Simulation summary

Crystal  Symmetry  Case  Method  Remark  Result  measured
InAu2BiSb2  R3m  (11-20) surface, 7.0 Å film  DFT (PBE)  -  work function 4.3 eV  -
rhombohedral KNbO3  R3m  W substituting for Nb, 14.3% W  DFT (PBE)  -  lattice constant a 5.685 Å; lattice constant c 6.966 Å; change in volume per atom -2.989 %  -
MoSeTe  P6$_3$mc, #186  nanosheet, 1L  PBE+D3(BJ)  doubtful  ionization energy 5.5 eV  -
Hg$_2$SO$_4$ (mercury(I) sulfate)  P2/c, #13  neutral $\mathrm{V_{S}}$ defect, supercell of 28 atoms  HSE06@PBE  -  theoretical gap between filled and empty levels 2.040 eV  -
monoclinic silver(I) carbonate  -  -  SevenNet-0 (machine-learned potential)  -  formation energy -0.8 eV/atom  formation enthalpy = -501.66 kJ/mol (298.15 K)
Y$_2$Sc$_2$InN$_5$ (100) surface  C2/m, #12  9.5 Å thick  r2SCAN meta-GGA  -  work function 3.4 eV  -
Pd2Au3  C2/m  -  EAM (force field)  -  bulk modulus 175 GPa  -
ScNi2Si2  I4/mmm  neutral Si-on-Ni antisite, 25-atom cell, from the pure elements  PET-OMat-S (machine-learned potential)  -  formation energy 1.2 eV  -
HfTaNb$_2$C$_4$  Cmmm, #65  $\mathrm{O_{C}}$ defect (next to 2 Hf, 2 Nb and 2 Ta), 25% O doping  r2SCAN meta-GGA  -  density of states within about 0.4 eV of the Fermi level 0.269 states/eV per atom  -
rhombohedral bismuth(III) selenide  -  nanosheet, number of layers: 3  HSE06 hybrid DFT  -  ionization energy 5.8 eV  -
Al3InN4  P-43m  -  HSE06@PBE  -  theoretical widest gap near the Fermi level 3.732 eV; theoretical gap between filled and empty levels 3.732 eV  -
TaMoSe$_3$Te  P3m1, #156  $\mathrm{P_{Se}}$ defect (site 1 of 3), substitution level 1/12  PET-OMAD-S (machine-learned potential)  doubtful: it includes the strain energy of another functional's geometry  substitution energy 1.1 eV  -
SiGe  Pm, #6  neutral $\mathrm{V_{Ge}}$ defect (site 1 of 8), supercell of 32 atoms  r2SCAN meta-GGA  -  theoretical gap between filled and empty levels 0.000 eV  -
CsRbIn2Br3F3  R3m  -  DFT-LDA  -  formation energy -2.0 eV/atom  -
SnGe$_4$SeTe$_4$  Cm, #8  neutral $\mathrm{Te_{Ge}}$ defect (site 3 of 4), supercell of 30 atoms  r2SCAN+rVV10  -  mean outward shift of the defect site's first shell of neighbours 0.237 Å; largest shift of a host atom 0.413 Å  -
WMoTe$_4$  Pmmn, #59  nanosheet, 1L  rev-vdW-DF2  -  electron affinity 3.9 eV  -
WMoCSi  P3m1, #156  -  revTPSS  -  density of states within about 0.4 eV of the Fermi level 0.436 states/eV per atom  -
Zr3VO8  Immm  (001) surface, 10.2 Å film  DFT (PBE)  -  mean distance to the nearest neighbour 1.980 Å; distance between the film's outermost nuclei 9.400 Å; shortest distance between two atoms 1.704 Å  -
GeSi$_2$N$_4$  Imma, #74  $\mathrm{O_{N}}$ defect (next to 1 Ge and 3 Si), substitution level 1/16  r2SCAN+D3(BJ)  -  substitution energy -0.4 eV  -
zincblende magnesium selenide (110) surface  -  16.8 Å thick  r2SCAN meta-GGA  -  theoretical band gap 3.4 eV  bulk MgSe (zinc blende, F-43m): band gap = 4.05 eV (300 K)
InGaSSe  P-6m2  neutral Ga interstitial, 32-atom cell, from the pure elements  DFT-LDA  doubtful: it includes the strain energy of another functional's geometry  formation energy 1.0 eV  -
B2 TiRu  Pm-3m  (110) surface, 8.6 Å film  r2SCAN meta-GGA  -  surface energy 2.8 J/m2  -
Ag3Zn  Pm-3m  neutral Ag vacancy, 32-atom cell  DFT (PBEsol)  -  density of states within about 0.4 eV of the Fermi level 0.276 states/eV per atom  -
4H-NbSe2  P-6m2  sheet, 1 layer  DFT-LDA  -  density of states within about 0.2 eV of the Fermi level 0.927 states/eV per atom  -
Co$_2$Al$_5$  C2/m, #12  $\mathrm{Fe_{Co}}$ defect, 25% Fe doping  DFT (PBE)  -  lattice constant a 8.496 Å; lattice constant b 3.606 Å; lattice constant c 6.143 Å; mean distance from the doped site to its 12 nearest neighbours 2.661 Å; change in volume per atom -0.043 %  -
H$_5$As$_3$O$_{10}$ (triarsenic acid)  P$\bar{1}$, #2  -  r2SCAN+D3(BJ)  -  volume 10 Å³/atom  volume = 10.29 Å³/atom (diffraction)
ScGaZnO$_4$ (11$\bar{2}$0) surface  R3m, #160  6.5 Å thick  r2SCAN meta-GGA  -  surface energy 1.2 J/m2  -
In$_2$GeSiO$_7$  Cm, #8  -  revPBE  doubtful: it includes the strain energy of another functional's geometry  formation energy -1.7 eV/atom  -
scheelite hafnium germanate (001) surface  -  5.3 Å thick  MACE-MPA-0 (machine-learned potential)  -  surface energy 0.9 J/m2  -
rock-salt zirconium mononitride  Fm$\bar{3}$m, #225  $\mathrm{P_{N}}$ defect, 6.25% P doping  DFT (PBE)  -  lattice constant a 4.644 Å; mean distance from the doped site to its 6 nearest neighbours 2.455 Å; change in volume per atom 3.322 %  -
AlBAs2  R3m  Zn substituting for B, 1 in 7  PET-OMAD-S (machine-learned potential)  -  substitution energy -1.1 eV  -
InGaN2  Pmc21  (010) surface, 17.7 Å film  DFT (PBE)  -  mean distance to the nearest neighbour 2.008 Å; distance between the film's outermost nuclei 15.59 Å; shortest distance between two atoms 1.955 Å  -